Calculated properties

Formula; Symmetry; System; Functional; Remark; Result; experimental value
BaAu2SnS4; #23; -; r2SCAN+rVV10; -; "lattice thermal conductivity along a at 300 K by the Boltzmann equation in r2SCAN 1.69 W/(m K); lattice thermal conductivity along b at 300 K by the Boltzmann equation in r2SCAN 0.65 W/(m K); lattice thermal conductivity along c at 300 K by the Boltzmann equation in r2SCAN 1.29 W/(m K); free path beyond which half of the heat is carried at 300 K by the Boltzmann equation in r2SCAN 14.0 nm; mean lattice thermal conductivity with one isotope of each element at 300 K by the Boltzmann equation in r2SCAN 1.22 W/(m K); share of the heat-carrying phonons' scattering that is by four-phonon collisions at 300 K by the Boltzmann equation in r2SCAN 13.7 %"; -
NbVInC; P63mc; wavelength: 633, thickness: 10; PBEsol; -; "yellowness b* -4; chroma C* 4; share of sunlight that a flat surface absorbs 47 %; transmittance of daylight through a film 10 nm thick 19 %; width of the hyperbolic range of photon energy 0.00 eV; contrast of the reflectance between polarisations at 633 nm 1 points"; -
NiAs-type VP; P63/mmc; -; r²SCAN; -; volume 14.0 Å³/atom; volume = 13.62 Å³/atom (diffraction)
Sc2HCl2; #164; -; r²SCAN; the magnetic order is undecided; "largest atomic moment 0.12 μB; magnetisation 0.07 T; size of the spin polarisation at Fermi level 81 %"; -
Na5BiO5 (010); #12; -; r²SCAN; -; ionization energy 4.43 eV; -
Pd5Se2; #15; -; r²SCAN; -; "plasma energy in r2SCAN 2.71 eV; resistivity at 300 K of a square wire 8 nm wide in r2SCAN 121.7 μΩ cm; phonon-limited resistivity at 77 K by Ziman's formula in r2SCAN 22.31 μΩ cm; Drude lifetime of the electrons at 300 K in r2SCAN 6.2 fs; rise of the phonon-limited resistivity with temperature at 300 K in r2SCAN 0.345 % per K; ratio of the highest to the lowest resistivity by direction in r2SCAN 1.31"; -
dolomite-type SrSn(BO3)2; -; -; r2SCAN with independent particles and HSE06's gap, at 589 nm; -; "birefringence at 589 nm, if that lies below the direct gap 0.069; refractive index at 589 nm, if that lies below the direct gap 1.72"; -
Mg2GeSiAs4; #82; -; HSE06; -; calculated band gap 1.81 eV; -